DFT results

We ran rMS-RPBEl on the Hg_{In} defect in rhombohedral InBiTe2 (R3m, no. 160) (1 out of 7) and found that its theoretical largest Eg near the Fermi energy is 0.276 eV and its theoretical electronic gap between occupied and empty levels is 0.000 eV.
When γ-tellurium dioxide is calculated with CAM-B3LYP, the theoretical largest Eg near the Fermi energy is 7.236 eV and the theoretical electronic gap between occupied and empty levels is 7.236 eV. Experiment gives TeO2 (amorphous) an optical gap of 3.79 eV (UV optical absorption).
We ran HSE06 on tetragonal MgAg2TiS4 (I-4, no. 82) and found that its theoretical largest Eg near the Fermi energy is 2.433 eV and its theoretical electronic gap between occupied and empty levels is 2.433 eV.
We ran PBEsol on the Pb_{Sn} defect in triclinic SnTiO3 (P-1, no. 2) (1 out of 6) (remark: doubtful: it relaxed to a cell whose proportions differ from the given one's by over 8%) and found that its theoretical largest Eg near the Fermi energy is 2.125 eV and its theoretical electronic gap between occupied and empty levels is 2.125 eV. Experiment gives undoped SnTiO3 (R-3) a band gap of 1.82 eV (powder, diffuse reflectance).
We ran HSE06 on the Cd_{Ga} defect in rhombohedral ordered Ga0.2Al0.8P0.4As0.6 (R3m, no. 160) (1 out of 4) (remark: doubtful: differences from other cells or methods may come from unequal k-meshes, smearings or other settings) and found that its theoretical largest Eg near the Fermi energy is 1.406 eV, its net spin magnetization integrated over the cell is 0.000 μ_B and its largest single-site spin moment (m_max) is 0.000 μ_B.
When the Ge_{Sn} defect in monoclinic Ag2HgSnSTe3 (Cm, no. 8) (1 out of 4) is calculated with HSE03, the theoretical largest Eg near the Fermi energy is 0.307 eV and the theoretical electronic gap between occupied and empty levels is 0.307 eV.
We ran HSE06+D3(BJ) on the neutral v_{Ca} defect in orthorhombic CaSn2S5 (Pmmn, no. 59) (32 atoms/cell) and found that its theoretical largest Eg near the Fermi energy is 1.323 eV, its theoretical electronic gap between occupied and empty levels is 1.323 eV, its net spin magnetization integrated over the cell is 2 μ_B and its largest single-site spin moment (m_max) is 0.357 μ_B.
When the Zn_{Ti} defect in ilmenite-type magnesium titanate (1 out of 8) is calculated with LDA+U, the theoretical largest Eg near the Fermi energy is 3.423 eV and the theoretical electronic gap between occupied and empty levels is 0.229 eV. When undoped MgTiO3 (geikielite, R-3) is measured, the band gap is 3.7 eV.
We ran HSE06 on monoclinic Si15Cl (Cm, no. 8) (middle pair) and found that its theoretical largest Eg near the Fermi energy is 0.540 eV and its theoretical electronic gap between occupied and empty levels is 0.000 eV.
When the Ta_{Mo} defect in scheelite-type calcium molybdate (1 out of 8) is calculated with r2SCAN+D3(BJ)-ATM, the theoretical largest Eg near the Fermi energy is 3.511 eV and the theoretical electronic gap between occupied and empty levels is 0.000 eV. Experimentally, undoped CaMoO4 (tetragonal scheelite, I41/a) has a band gap of 3.79 eV (powder, UV-vis diffuse reflectance).
We ran HSE06 on tetragonal HfFe4Ge6 (I-42m, no. 121) and found that its theoretical largest Eg near the Fermi energy is 0.754 eV and its theoretical electronic gap between occupied and empty levels is 0.754 eV.
When tetragonal Lu2MoO6 (I-42m, no. 121) is calculated with DD-r2SCANH, the theoretical largest Eg near the Fermi energy is 6.074 eV and the theoretical electronic gap between occupied and empty levels is 6.074 eV.
We ran r²SCAN on the Tl_{Cd} defect in chalcopyrite cadmium silicon arsenide (12.5% Tl doping) and found that its theoretical largest Eg near the Fermi energy is 0.493 eV and its theoretical electronic gap between occupied and empty levels is 0.000 eV. In the lab, undoped CdSiAs2 (chalcopyrite, I-42d) shows a band gap of 1.55 eV (298 K, direct).
We ran LDA on monoclinic ordered AlAs0.4Sb0.6 (Cm, no. 8) and found that its theoretical largest Eg near the Fermi energy is 0.737 eV and its theoretical electronic gap between occupied and empty levels is 0.737 eV.
We ran HSE06 on GdP5 (P21/m) and found that its theoretical largest Eg near the Fermi energy is 0.576 eV, its theoretical electronic gap between occupied and empty levels is 0.576 eV and its largest single-site spin moment (m_max) is 7.071 μ_B.
We ran HSE06 on Mo substituting for Al in chalcopyrite CuAlS2 (I-42d) (1 in 8) and found that its theoretical largest Eg near the Fermi energy is 1.340 eV, its theoretical electronic gap between occupied and empty levels is 1.340 eV, its net spin magnetization integrated over the cell is 1 μ_B and its largest single-site spin moment (m_max) is 0.688 μ_B. Experimentally, undoped CuAlS2 (chalcopyrite, I-42d) has a band gap of 3.5 eV.